Compound	Symmetry	System	Functional	Result	experiment
AgCuIn₂S₄	I4̄	-	PBE	theoretical density 4.688 g cm⁻³; average nearest-neighbor distance 2.407 Å; a 5.718 Å; unit-cell parameter c 11.47 Å; average distance d_avg from S to the 4 nearest atoms 2.481 Å	-
InAl₂PAs₂	Imm2	-	PBE	theoretical density 3.970 g cm⁻³; average nearest-neighbor distance 2.446 Å; a 4.106 Å; b 12.27 Å; unit-cell parameter c 5.807 Å; average distance d_avg from In to the 4 nearest atoms 2.620 Å	-
AuBiNCl	R3m	-	rVV10	theoretical density 8.589 g cm⁻³; average nearest-neighbor distance 2.354 Å; a 3.575 Å; unit-cell parameter c 23.86 Å; average distance d_avg from N to the 4 nearest atoms 2.190 Å	-
LiSc	P4/nmm	4 + 4 superlattice	r2SCAN	theoretical density 1.876 g cm⁻³; average nearest-neighbor distance 3.116 Å; a 3.208 Å; unit-cell parameter c 17.85 Å; average distance d_avg from Li to the 12 nearest atoms 3.130 Å; average distance d_avg from Sc to the 12 nearest atoms 3.255 Å	-
ZnCdHg₂S₄	Pm	1/1 SL	PBEsol	theoretical density 6.215 g cm⁻³; average nearest-neighbor distance 2.432 Å; a 6.645 Å; b 4.042 Å; unit-cell parameter c 7.035 Å; lattice angle β of the conventional cell 90.01 °	-
InGaAlAs₂Sb	Pmn2₁	2/2 SL	PBE	theoretical density 4.820 g cm⁻³; average nearest-neighbor distance 2.567 Å; a 4.302 Å; b 8.538 Å; unit-cell parameter c 18.12 Å; average distance d_avg from Ga to the 4 nearest atoms 2.572 Å	-
Au₂Pd₃	Immm	-	PBE	theoretical density 14.51 g cm⁻³; average nearest-neighbor distance 2.829 Å; a 2.846 Å; b 4.012 Å; unit-cell parameter c 14.29 Å; average distance d_avg from Au to the 12 nearest atoms 2.850 Å	-
Mg2ZnCdTe4	P-4m2	2 + 2 superlattice	PBEsol	theoretical density 4.750 g cm⁻³; average nearest-neighbor distance 2.738 Å; a 4.487 Å; unit-cell parameter c 25.58 Å; average distance d_avg from Cd to the 4 nearest atoms 2.802 Å; average distance d_avg from Zn to the 4 nearest atoms 2.667 Å	-
GaAlSb2	P3m1	-	PBEsol	theoretical density 4.880 g cm⁻³; average nearest-neighbor distance 2.655 Å; a 4.328 Å; unit-cell parameter c 7.135 Å; average distance d_avg from Sb to the 4 nearest atoms 2.659 Å	-
HfZrMo2N4	P-6m2	1 + 1 superlattice	PBE	theoretical density 9.656 g cm⁻³; average nearest-neighbor distance 2.209 Å; a 2.964 Å; unit-cell parameter c 11.70 Å; average distance d_avg from Hf to the 6 nearest atoms 2.316 Å; average distance d_avg from Zr to the 6 nearest atoms 2.357 Å	-
MnCrNi₂As₂	Pm	2/2 SL	PBEsol	theoretical density 8.072 g cm⁻³; average nearest-neighbor distance 2.350 Å; a 5.995 Å; b 3.593 Å; unit-cell parameter c 7.147 Å; lattice angle β of the conventional cell 91.17 °	-
Sn₂Ge₂S₄Se₃Te	P3m1	4/4 SL	PBE+D3(BJ)	theoretical density 5.327 g cm⁻³; average nearest-neighbor distance 2.595 Å; a 3.645 Å; unit-cell parameter c 47.43 Å; average distance d_avg from Sn to the 6 nearest atoms 2.660 Å; average distance d_avg from Ge to the 6 nearest atoms 2.568 Å	-
AlInGa₂Sb₄	P3m1	2/2 SL	PBE	theoretical density 5.036 g cm⁻³; average nearest-neighbor distance 2.719 Å; a 4.460 Å; unit-cell parameter c 29.41 Å; average distance d_avg from In to the 4 nearest atoms 2.816 Å; average distance d_avg from Al to the 4 nearest atoms 2.717 Å	-
Al₂InGaP₂As₂	P3m1	3/3 SL	PBE	theoretical density 3.968 g cm⁻³; average nearest-neighbor distance 2.431 Å; a 4.056 Å; unit-cell parameter c 39.69 Å; average distance d_avg from Ga to the 4 nearest atoms 2.465 Å; average distance d_avg from In to the 4 nearest atoms 2.562 Å	-
AgAu	P4/nmm	4/4 SL	PBEsol	theoretical density 15.06 g cm⁻³; average nearest-neighbor distance 2.866 Å; a 2.881 Å; unit-cell parameter c 16.20 Å; average distance d_avg from Au to the 12 nearest atoms 2.882 Å; average distance d_avg from Ag to the 12 nearest atoms 2.868 Å	-
Zn₃Cd₃S₂Se₂Te₂	Pc	2/2 SL	PBE	theoretical density 5.152 g cm⁻³; average nearest-neighbor distance 2.496 Å; a 5.993 Å; b 8.544 Å; unit-cell parameter c 14.06 Å; lattice angle β of the conventional cell 115.2 °	-
Hg2Zn2SeSTe2	P3m1	2 + 2 superlattice	PBEsol	theoretical density 6.779 g cm⁻³; average nearest-neighbor distance 2.501 Å; a 4.267 Å; unit-cell parameter c 27.90 Å; average distance d_avg from Se to the 4 nearest atoms 2.603 Å; average distance d_avg from S to the 4 nearest atoms 2.528 Å	-
WMoSeSTe2	P3m1	1 + 1 superlattice	rev-vdW-DF2	theoretical density 8.129 g cm⁻³; average nearest-neighbor distance 2.573 Å; a 3.383 Å; unit-cell parameter c 13.32 Å; average distance d_avg from Se to the 3 nearest atoms 2.552 Å; average distance d_avg from S to the 3 nearest atoms 2.442 Å	-
In₂MgZnSi₂N₆	P1	1/1 SL	r2SCAN	theoretical density 5.321 g cm⁻³; average nearest-neighbor distance 1.851 Å; a 5.147 Å; b 5.670 Å; unit-cell parameter c 5.670 Å; average distance d_avg from Zn to the 4 nearest atoms 2.066 Å	-
NbSb2	C2/m	-	PBEsol	theoretical density 8.405 g cm⁻³; average nearest-neighbor distance 2.840 Å; a 10.23 Å; b 3.613 Å; unit-cell parameter c 8.306 Å; lattice angle β of the conventional cell 120.0 °	density = 8.22 g/cm³ (monoclinic), a = 10.233, b = 3.63, c = 8.329 Å (powder X-ray diffraction, on the paper's own axes)
Pb4GeCSn2	P-4m2	3 + 3 superlattice	PBEsol	theoretical density 7.707 g cm⁻³; average nearest-neighbor distance 2.654 Å; a 4.292 Å; unit-cell parameter c 40.38 Å; average distance d_avg from Ge to the 4 nearest atoms 2.715 Å; average distance d_avg from C to the 4 nearest atoms 2.436 Å	-
Zr₂Ta₂Si₃Ge	Pm	-	PBE	theoretical density 8.390 g cm⁻³; average nearest-neighbor distance 2.650 Å; a 4.845 Å; b 3.695 Å; unit-cell parameter c 7.752 Å; lattice angle β of the conventional cell 90.19 °	-
AlGaNP	Pm	1/1 SL	PBE	theoretical density 3.749 g cm⁻³; average nearest-neighbor distance 2.061 Å; a 5.860 Å; b 3.517 Å; unit-cell parameter c 6.091 Å; lattice angle β of the conventional cell 90.16 °	-
AgGaSeS	P4̄	2/2 SL	PBEsol	theoretical density 5.262 g cm⁻³; average nearest-neighbor distance 2.401 Å; a 5.791 Å; unit-cell parameter c 10.87 Å; average distance d_avg from S to the 4 nearest atoms 2.414 Å; average distance d_avg from Se to the 4 nearest atoms 2.511 Å	-